Q: What does MS2 give for rutile titanium(IV) oxide (P4<sub>2</sub>/mnm)?
A: The rigidity modulus μ of the isotropic aggregate is 118 GPa, the polycrystalline elastic modulus E is 303 GPa, the isotropic Poisson ratio ν is 0.281, the elastic stiffness constant C<sub>11</sub> is 286 GPa, the elastic stiffness constant C<sub>12</sub> is 192 GPa and the elastic stiffness constant C<sub>13</sub> is 163 GPa.
Experimentally, TiO2 (P42/mnm) has a shear modulus of 108.1 GPa (rutile, isotropic polycrystalline average), a Young's modulus of 273 GPa (density 4200 kg/m3, read from graph), a Poisson's ratio of 0.278 (rutile), a C11 of 268 GPa (single crystal, 300 K), a C12 of 175 GPa (single crystal, 300 K) and a C13 of 149.57 GPa (rutile, single crystal, 298 K).

Q: What does r²SCAN0 give for Fe2SiO4 (Pnma)?
A: The rigidity modulus μ of the isotropic aggregate is 53.6 GPa, the polycrystalline elastic modulus E is 143 GPa, the isotropic Poisson ratio ν is 0.339, the elastic stiffness constant C<sub>11</sub> is 184 GPa, the elastic stiffness constant C<sub>12</sub> is 103 GPa and the elastic stiffness constant C<sub>13</sub> is 103 GPa.
Measurements on it find a shear modulus of 50.7 GPa (295 K, Voigt-Reuss-Hill average of measured elastic constants), a Young's modulus of 141 GPa (296 K, from the bulk modulus and Poisson's ratio measured by Chung) and a Poisson's ratio of 0.336 (olivine, single crystal, 298 K, Hill average of single-crystal constants, resonance).

Task: estimate the BLYP result for sillenite Bi<sub>12</sub>TiO<sub>20</sub>.
Answer: rigidity modulus μ of the isotropic aggregate 16.4 GPa, polycrystalline elastic modulus E 42.8 GPa, isotropic Poisson ratio ν 0.307, elastic stiffness constant C<sub>11</sub> 79.3 GPa, elastic stiffness constant C<sub>12</sub> 15.8 GPa and elastic stiffness constant C<sub>13</sub> 15.8 GPa
Experimentally, it has a C11 of 125 GPa (295 K) and a C12 of 26 GPa (295 K, piezoelectric resonance).

Q: What does MS2 give for rock salt hafnium(IV) carbide?
A: The rigidity modulus μ of the isotropic aggregate is 196 GPa, the polycrystalline elastic modulus E is 470 GPa, the isotropic Poisson ratio ν is 0.196, the elastic stiffness constant C<sub>11</sub> is 557 GPa, the elastic stiffness constant C<sub>12</sub> is 108 GPa and the elastic stiffness constant C<sub>13</sub> is 108 GPa.
When it is measured, the shear modulus is 193 GPa (B1 NaCl), the Young's modulus is 424 GPa (rock salt), the Poisson's ratio is 0.166 (ceramic), the C11 is 500 GPa (B1 NaCl, 298 K) and the C12 is 114 GPa (B1 NaCl, 298 K).

Q: What does vdW-DF2 give for SmScO3 (Pnma)?
A: The rigidity modulus μ of the isotropic aggregate is 79.7 GPa, the polycrystalline elastic modulus E is 204 GPa, the isotropic Poisson ratio ν is 0.278, the elastic stiffness constant C<sub>11</sub> is 275 GPa, the elastic stiffness constant C<sub>12</sub> is 105 GPa and the elastic stiffness constant C<sub>13</sub> is 108 GPa.

Task: estimate the rev-vdW-DF2 result for KAl<sub>3</sub>(SO<sub>4</sub>)<sub>2</sub>(OH)<sub>6</sub> (R-3m).
Answer: rigidity modulus μ of the isotropic aggregate 53.0 GPa, polycrystalline elastic modulus E 125 GPa, isotropic Poisson ratio ν 0.179, elastic stiffness constant C<sub>11</sub> 186 GPa, elastic stiffness constant C<sub>12</sub> 47.5 GPa and elastic stiffness constant C<sub>13</sub> 26.7 GPa

Task: estimate the r²SCAN+D3 result for Mn2Al3Si3O11(OH)3 (P21/m) (remark: D3 may have made this false).
Answer: rigidity modulus μ of the isotropic aggregate 86.0 GPa, polycrystalline elastic modulus E 216 GPa, isotropic Poisson ratio ν 0.258, elastic stiffness constant C<sub>11</sub> 240 GPa, elastic stiffness constant C<sub>12</sub> 97.5 GPa and elastic stiffness constant C<sub>13</sub> 88.7 GPa

Task: estimate the BEEF-vdW result for NASICON-type RbTi<sub>2</sub>(PO<sub>4</sub>)<sub>3</sub>.
Answer: rigidity modulus μ of the isotropic aggregate 57.0 GPa, polycrystalline elastic modulus E 146 GPa, isotropic Poisson ratio ν 0.283, elastic stiffness constant C<sub>11</sub> 161 GPa, elastic stiffness constant C<sub>12</sub> 64.2 GPa and elastic stiffness constant C<sub>13</sub> 93.0 GPa

Q: What does rVV10 give for Ca2N (R-3m)?
A: The rigidity modulus μ of the isotropic aggregate is 16.1 GPa, the polycrystalline elastic modulus E is 42.0 GPa, the isotropic Poisson ratio ν is 0.305, the elastic stiffness constant C<sub>11</sub> is 103 GPa, the elastic stiffness constant C<sub>12</sub> is 28.4 GPa and the elastic stiffness constant C<sub>13</sub> is 6.6 GPa.

Q: What does vdW-DF2 give for rock-salt TiN (Fm-3m)?
A: The rigidity modulus μ of the isotropic aggregate is 165 GPa, the polycrystalline elastic modulus E is 404 GPa, the isotropic Poisson ratio ν is 0.226, the elastic stiffness constant C<sub>11</sub> is 493 GPa, the elastic stiffness constant C<sub>12</sub> is 123 GPa and the elastic stiffness constant C<sub>13</sub> is 123 GPa.
Experiment gives it a shear modulus of 192 GPa (cubic), a Young's modulus of 350 GPa, a Poisson's ratio of 0.25, a C11 of 625 GPa (cubic) and a C12 of 165 GPa (cubic).

Q: What does BLYP give for body-centered orthorhombic beryllium dihydride?
A: The rigidity modulus μ of the isotropic aggregate is 21.0 GPa, the polycrystalline elastic modulus E is 45.8 GPa, the isotropic Poisson ratio ν is 0.0903, the elastic stiffness constant C<sub>11</sub> is 31.8 GPa, the elastic stiffness constant C<sub>12</sub> is -2.7 GPa and the elastic stiffness constant C<sub>13</sub> is 0.3 GPa.

Q: What does HSE06+D3 give for EuIrGe<sub>3</sub> (I4mm)?
A: The rigidity modulus μ of the isotropic aggregate is 51.3 GPa, the polycrystalline elastic modulus E is 134 GPa, the isotropic Poisson ratio ν is 0.302, the elastic stiffness constant C<sub>11</sub> is 183 GPa, the elastic stiffness constant C<sub>12</sub> is 60.2 GPa and the elastic stiffness constant C<sub>13</sub> is 84.4 GPa.

Q: What does r²SCANh give for skutterudite iridium triarsenide?
A: The rigidity modulus μ of the isotropic aggregate is 103 GPa, the polycrystalline elastic modulus E is 251 GPa, the isotropic Poisson ratio ν is 0.222, the elastic stiffness constant C<sub>11</sub> is 299 GPa, the elastic stiffness constant C<sub>12</sub> is 76.4 GPa and the elastic stiffness constant C<sub>13</sub> is 76.4 GPa.

Q: What does HSEsol give for delta-aluminium oxide hydroxide (Pmn2<sub>1</sub>)?
A: The rigidity modulus μ of the isotropic aggregate is 156 GPa, the polycrystalline elastic modulus E is 366 GPa, the isotropic Poisson ratio ν is 0.175, the elastic stiffness constant C<sub>11</sub> is 449 GPa, the elastic stiffness constant C<sub>12</sub> is 80.6 GPa and the elastic stiffness constant C<sub>13</sub> is 105 GPa.
As measured, it has a shear modulus of 145.2 GPa (single crystal, Brillouin scattering).

Task: estimate the BLYP result for YAB (YAl3(BO3)4) (R32).
Answer: rigidity modulus μ of the isotropic aggregate 83.9 GPa, polycrystalline elastic modulus E 218 GPa, isotropic Poisson ratio ν 0.297, elastic stiffness constant C<sub>11</sub> 371 GPa, elastic stiffness constant C<sub>12</sub> 182 GPa and elastic stiffness constant C<sub>13</sub> 80.7 GPa
Measurements on YAl3(BO3)4 (R32) find a C11 of 404.7 GPa (295 K, ultrasonic pulse-echo), a C12 of 211.4 GPa (295 K, ultrasonic pulse-echo) and a C13 of 97.5 GPa (295 K, ultrasonic pulse-echo).

Q: What does optB88-vdW give for hcp holmium?
A: The rigidity modulus μ of the isotropic aggregate is 26.4 GPa, the polycrystalline elastic modulus E is 66.0 GPa, the isotropic Poisson ratio ν is 0.251, the elastic stiffness constant C<sub>11</sub> is 74.8 GPa, the elastic stiffness constant C<sub>12</sub> is 22.5 GPa and the elastic stiffness constant C<sub>13</sub> is 28.8 GPa.
Experiment gives Ho (P63/mmc) a shear modulus of 26.3 GPa (CRC handbook value), a Young's modulus of 64.8 GPa (hcp, 300 K), a Poisson's ratio of 0.231 (hcp, 300 K), a C11 of 76.5 GPa (hexagonal, single crystal, 298 K), a C12 of 26.1 GPa (hcp, 300 K) and a C13 of 21 GPa (hexagonal, single crystal, 298 K).

Task: estimate the revPBE+D3 result for rock salt sodium iodide.
Answer: rigidity modulus μ of the isotropic aggregate 11.2 GPa, polycrystalline elastic modulus E 28.2 GPa, isotropic Poisson ratio ν 0.255, elastic stiffness constant C<sub>11</sub> 45.6 GPa, elastic stiffness constant C<sub>12</sub> 6.0 GPa and elastic stiffness constant C<sub>13</sub> 6.0 GPa
As measured, NaI (Fm-3m) has a shear modulus of 8.59 GPa (NaCl structure, polycrystal, 298 K, Voigt-Reuss-Hill average of single-crystal constants, from single-crystal elastic constants), a Young's modulus of 21.85 GPa (NaCl structure, polycrystal, 298 K, Voigt-Reuss-Hill average of single-crystal constants, from single-crystal elastic constants), a Poisson's ratio of 0.27 (cubic, 293 K, polycrystal average from single-crystal data), a C11 of 30.07 GPa (cubic, single crystal, 300 K) and a C12 of 8.9 GPa (NaCl type, single crystal, 298 K).

Q: What does revPBE+D3 give for molybdenum boron carbide (Cmcm)?
A: The rigidity modulus μ of the isotropic aggregate is 210 GPa, the polycrystalline elastic modulus E is 523 GPa, the isotropic Poisson ratio ν is 0.247, the elastic stiffness constant C<sub>11</sub> is 573 GPa, the elastic stiffness constant C<sub>12</sub> is 213 GPa and the elastic stiffness constant C<sub>13</sub> is 238 GPa.
Experimentally, it has a Young's modulus of 460 GPa (orthorhombic).

Task: estimate the PBEsol result for NaCl-type ytterbium(II) selenide.
Answer: rigidity modulus μ of the isotropic aggregate 44.5 GPa, polycrystalline elastic modulus E 107 GPa, isotropic Poisson ratio ν 0.199, elastic stiffness constant C<sub>11</sub> 160 GPa, elastic stiffness constant C<sub>12</sub> 8.7 GPa and elastic stiffness constant C<sub>13</sub> 8.7 GPa

Q: What does r²SCAN+D3 give for post-perovskite CaPtO<sub>3</sub>?
A: The rigidity modulus μ of the isotropic aggregate is 82.9 GPa, the polycrystalline elastic modulus E is 215 GPa, the isotropic Poisson ratio ν is 0.296, the elastic stiffness constant C<sub>11</sub> is 382 GPa, the elastic stiffness constant C<sub>12</sub> is 107 GPa and the elastic stiffness constant C<sub>13</sub> is 73.6 GPa.

Task: estimate the optB86b-vdW result for half-Heusler HfCoSb (F-43m).
Answer: rigidity modulus μ of the isotropic aggregate 85.2 GPa, polycrystalline elastic modulus E 215 GPa, isotropic Poisson ratio ν 0.261, elastic stiffness constant C<sub>11</sub> 287 GPa, elastic stiffness constant C<sub>12</sub> 81.0 GPa and elastic stiffness constant C<sub>13</sub> 81.0 GPa
As measured, it has a Young's modulus of 192 GPa (half-Heusler, polycrystal, spark plasma sintered, PEM).

Q: What does revPBE+D3 give for SrIn<sub>2</sub>As<sub>2</sub> (P6<sub>3</sub>/mmc)?
A: The rigidity modulus μ of the isotropic aggregate is 29.3 GPa, the polycrystalline elastic modulus E is 73.3 GPa, the isotropic Poisson ratio ν is 0.248, the elastic stiffness constant C<sub>11</sub> is 90.2 GPa, the elastic stiffness constant C<sub>12</sub> is 26.9 GPa and the elastic stiffness constant C<sub>13</sub> is 28.5 GPa.

Q: What does revTPSS give for otavite (CdCO3) (R-3c)?
A: The rigidity modulus μ of the isotropic aggregate is 32.9 GPa, the polycrystalline elastic modulus E is 88.7 GPa, the isotropic Poisson ratio ν is 0.347, the elastic stiffness constant C<sub>11</sub> is 176 GPa, the elastic stiffness constant C<sub>12</sub> is 92.1 GPa and the elastic stiffness constant C<sub>13</sub> is 73.3 GPa.

Task: estimate the optB88-vdW result for sinoite (disilicon dinitride oxide).
Answer: rigidity modulus μ of the isotropic aggregate 93.6 GPa, polycrystalline elastic modulus E 222 GPa, isotropic Poisson ratio ν 0.186, elastic stiffness constant C<sub>11</sub> 284 GPa, elastic stiffness constant C<sub>12</sub> 62.6 GPa and elastic stiffness constant C<sub>13</sub> 42.8 GPa
Experimentally, Si2ON2 (Cmc21) has a shear modulus of 100 GPa (ceramic, 99.6% dense), a Young's modulus of 230 GPa (ceramic, extrapolated to zero porosity, MgO additive, ultrasonic phase comparison) and a Poisson's ratio of 0.2 (ceramic, extrapolated to zero porosity, MgO additive, ultrasonic phase comparison).

Q: What does HSEsol give for wurtzite gallium mononitride?
A: The rigidity modulus μ of the isotropic aggregate is 119 GPa, the polycrystalline elastic modulus E is 300 GPa, the isotropic Poisson ratio ν is 0.262, the elastic stiffness constant C<sub>11</sub> is 383 GPa, the elastic stiffness constant C<sub>12</sub> is 144 GPa and the elastic stiffness constant C<sub>13</sub> is 105 GPa.
In the lab, it shows a shear modulus of 121 GPa (wurtzite, single crystal, indentation), a Young's modulus of 290 GPa, a Poisson's ratio of 0.255 (isotropic average of measured elastic constants), a C11 of 390 GPa (298 K), a C12 of 145 GPa (wurtzite) and a C13 of 106 GPa (wurtzite, single crystal, bulk).

Q: What does PBE+D3 give for α-quartz-type gallium(III) arsenate (P3<sub>1</sub>21)?
A: The rigidity modulus μ of the isotropic aggregate is 21.7 GPa, the polycrystalline elastic modulus E is 54.5 GPa, the isotropic Poisson ratio ν is 0.255, the elastic stiffness constant C<sub>11</sub> is 53.7 GPa, the elastic stiffness constant C<sub>12</sub> is 22.1 GPa and the elastic stiffness constant C<sub>13</sub> is 24.6 GPa.
When GaAsO4 (P3121) is measured, the C11 is 59.3 GPa (by Brillouin spectroscopy, on a single crystal) and the C12 is 21.1 GPa (single crystal, Brillouin spectroscopy).

Q: What does PBEsol give for PrAlO3 (R-3c)?
A: The rigidity modulus μ of the isotropic aggregate is 114 GPa, the polycrystalline elastic modulus E is 288 GPa, the isotropic Poisson ratio ν is 0.259, the elastic stiffness constant C<sub>11</sub> is 353 GPa, the elastic stiffness constant C<sub>12</sub> is 140 GPa and the elastic stiffness constant C<sub>13</sub> is 103 GPa.

Task: estimate the revTPSS result for monazite neodymium(III) phosphate.
Answer: rigidity modulus μ of the isotropic aggregate 59.8 GPa, polycrystalline elastic modulus E 154 GPa, isotropic Poisson ratio ν 0.285, elastic stiffness constant C<sub>11</sub> 266 GPa, elastic stiffness constant C<sub>12</sub> 69.7 GPa and elastic stiffness constant C<sub>13</sub> 71.8 GPa
As measured, it has a shear modulus of 63 GPa (polycrystal) and a Young's modulus of 164 GPa (polycrystal).

Q: What does HSE06 give for α-silver gallate?
A: The rigidity modulus μ of the isotropic aggregate is 48.8 GPa, the polycrystalline elastic modulus E is 133 GPa, the isotropic Poisson ratio ν is 0.358, the elastic stiffness constant C<sub>11</sub> is 252 GPa, the elastic stiffness constant C<sub>12</sub> is 91.8 GPa and the elastic stiffness constant C<sub>13</sub> is 75.8 GPa.

Task: estimate the optB88-vdW result for rutile magnesium difluoride.
Answer: rigidity modulus μ of the isotropic aggregate 51.7 GPa, polycrystalline elastic modulus E 132 GPa, isotropic Poisson ratio ν 0.277, elastic stiffness constant C<sub>11</sub> 134 GPa, elastic stiffness constant C<sub>12</sub> 90.2 GPa and elastic stiffness constant C<sub>13</sub> 60.8 GPa
Experimentally, MgF2 (P42/mnm) has a shear modulus of 54.66 GPa (tetragonal), a Young's modulus of 140 GPa (single crystal), a Poisson's ratio of 0.269, a C11 of 140 GPa (single crystal, at 273 or 293 K), a C12 of 87 GPa (tetragonal, single crystal, 298 K) and a C13 of 62 GPa (single crystal).

Q: What does vdW-DF-cx give for rock salt ytterbium monoarsenide?
A: The rigidity modulus μ of the isotropic aggregate is 33.4 GPa, the polycrystalline elastic modulus E is 85.8 GPa, the isotropic Poisson ratio ν is 0.284, the elastic stiffness constant C<sub>11</sub> is 168 GPa, the elastic stiffness constant C<sub>12</sub> is 15.2 GPa and the elastic stiffness constant C<sub>13</sub> is 15.2 GPa.
In experiments on it, the C11 is 250.5 GPa (NaCl structure, single crystal, Brillouin scattering) and the C12 is 147.8 GPa (NaCl structure, single crystal, Brillouin scattering).

Q: What does r²SCAN+D3 give for gadolinium orthovanadate (I4<sub>1</sub>/amd)?
A: The rigidity modulus μ of the isotropic aggregate is 48.8 GPa, the polycrystalline elastic modulus E is 131 GPa, the isotropic Poisson ratio ν is 0.342, the elastic stiffness constant C<sub>11</sub> is 250 GPa, the elastic stiffness constant C<sub>12</sub> is 47.4 GPa and the elastic stiffness constant C<sub>13</sub> is 87.0 GPa.